First-principles data

| Compound | Symmetry | Case | measured | Functional | Remark | Result |
|---|---|---|---|---|---|---|
| BeAl | P-6m2, no. 187 | at p = 8 GPa | - | LDA | - | lattice parameter a 2.615 Å; unit-cell parameter c 3.858 Å; crystallographic density Dx 2.616 g/cm3; average nearest-neighbor distance ⟨dNN⟩ 2.450 Å |
| Al4P2AsBi | Pmm2, no. 25 | at p = 1.5 GPa | - | GFN1-xTB (tight binding) | - | atomic volume 24 Å³ per atom |
| LuCu2Li | Fm-3m, no. 225 | - | - | vdW-DF-cx | - | compression modulus 78 GPa |
| Cu2Al3 | P-3m1, no. 164 | +1.6% equibiaxial strain in (0001) | - | PET-OMat-S (machine-learned potential) | without LO-TO splitting | highest optical phonon frequency at Γ 349 cm⁻¹ |
| Hf4ZrS10 | - | sheet, +3% uniaxial strain in its plane, at right angles to a shortest lattice vector | - | LDA | - | CBM depth below vacuum 5.4 eV |
| AuCuHg2Si2 | F222, no. 22 | - | - | MACE-MPA-0 (machine-learned potential) | - | atomic volume 19 Å³ per atom |
| NaSnP | P63mc, no. 186 | +1% equibiaxial strain in (10-10) | - | PBE | - | lowest ω_opt(Γ) (< 0 if imaginary) 29.55 cm⁻¹ |
| ScGaSb2 | R-3m, no. 166 | - | - | HSE06 | - | calculated bandgap 0.0 eV |
| Cs2HgBiF6 | Fm-3m | at 4 GPa | - | LAK | - | density of states at the Fermi energy 0.362 states/eV per atom |
| Al2NP | R3m, no. 160 | - | - | PBE | - | atomic volume 15 Å³ per atom |
| GaAl7N8 | Pm, no. 6 | - | - | PBEsol | - | calculated bandgap 3.8 eV |
| AlB2-type titanium diboride | - | - | volume 8.55 Å³/atom (diffraction) | PBEsol | - | atomic volume 8 Å³ per atom |
| Cd4ZnHgSe2Te4 | P3m1, no. 156 | - | - | PBEsol | - | crystallographic density Dx 6.175 g/cm3; average nearest-neighbor distance ⟨dNN⟩ 2.689 Å; lattice parameter a 4.441 Å; unit-cell parameter c 21.79 Å; avg. NN distance at the Hg site (4 neighbors) 2.685 Å |
| RuCoSi4 | P4/mmm, no. 123 | - | - | r²SCAN | - | E_form -0.3 eV atom⁻¹ |
| CdHgSe2 | P3m1, no. 156 | +2.4% uniaxial deformation along [1-100] | - | Stillinger-Weber (force field) | - | atomic volume 28 Å³ per atom |
| IrSn2 | Fm-3m, no. 225 | at p = 2 GPa | - | PW91 | without LO-TO splitting | highest optical phonon frequency at Γ 147 cm⁻¹ |
| Ta3VC4 | Pm-3m, no. 221 | - | - | r²SCAN | - | E_form -0.7 eV atom⁻¹ |
| YScAlN3 | P3m1, no. 156 | -2.4% equibiaxial strain in (10-10) | - | PBEsol | doubtful: the gap is so narrow that the bands may be crossed or inverted | calculated lowest direct band-gap energy E_dir 1.277 eV |
| CoCu3Al5 | P2/m, no. 10 | at p = 4 GPa | - | PBEsol | - | net magnetic moment μ 0.0 μ_B/atom |
| Mg2Cd2ZnHgTe6 | C2, no. 5 | - | - | B3LYP | - | calculated bandgap 2.0 eV |
| perovskite RbMnF3 | Pm-3m | - | - | PBEsol | - | atomic volume 15 Å³ per atom |
| SnMoS2Se2 | P3m1 | - | - | LDA | doubtful | near-Fermi-level density of states (DOS, window half-width ≈ 0.2 eV) 0.230 states/eV per atom |
| stannite Cu2HgSnSe4 | I-42m | +1.5% uniaxial strain along [001] | unstrained Cu2HgSnSe4 (stannite, I-42m): a = 5.827, c = 11.415 Å (300 K); unstrained Cu2HgSnSe4 (tetragonal, I-42m): density 6.45 g/cm³ | r²SCAN | - | lattice parameter a 5.833 Å; unit-cell parameter c 11.66 Å; crystallographic density Dx 6.382 g/cm3; average nearest-neighbor distance ⟨dNN⟩ 2.476 Å; shortest Hg nearest-neighbour distance 2.689 Å; longest Hg–X distance (X = first-shell neighbor) 2.689 Å |
| GaAl2BN4 | Pm, no. 6 | - | - | PBE0 | - | calculated lowest direct band-gap energy E_dir 5.611 eV |
| WZrS3Te | P-6m2, no. 187 | - | - | LDA | doubtful | near-Fermi-level density of states (DOS, window half-width ≈ 0.4 eV) 0.334 states/eV per atom |
| cubic perovskite caesium cadmium fluoride | - | [001], [110] shear strain component = +3.6% | - | PBEsol | - | calculated bandgap 3.1 eV |
| NbP | P-6m2 | -1.5% biaxial strain in the (10-10) plane | unstrained NbP (β, I41md): density 6.54 g/cm³ (X-ray) | r²SCAN | - | unit-cell parameter c 3.273 Å; crystallographic density Dx 6.541 g/cm3; average nearest-neighbor distance ⟨dNN⟩ 2.522 Å; shortest Nb nearest-neighbour distance 2.522 Å; longest Nb–X distance (X = first-shell neighbor) 2.533 Å; perpendicular strain ε⊥ along the (10-10) normal 1.426 % |
| omega-tungsten diboride | - | +0.5% equibiaxial strain in (10-10) | unstrained WB2 (P63/mmc): band gap 0 eV (metallic, no gap) | PBE | - | calculated bandgap 0.0 eV |
| SnO | Cmc21 | - | SnO (P4/nmm): band gap 0.7 eV (indirect, optical absorption) | HSE06@PBE | - | calculated bandgap 2.1 eV |
| BaCuCoAs2 | F222, no. 22 | - | - | LDA | - | atomic volume 19 Å³ per atom |
| ZrTiN2 | R-3m | -1% biaxial strain in the (0001) plane | - | CHGNet 0.3.0 (machine-learned potential) | - | atomic volume 11 Å³ per atom |
| zinc(II) oxide | P4/nmm, no. 129 | - | ZnO (wurtzite, P63mc): formation enthalpy -83.17 kcal/mol | r²SCAN+rVV10 | - | E_form -1.2 eV atom⁻¹ |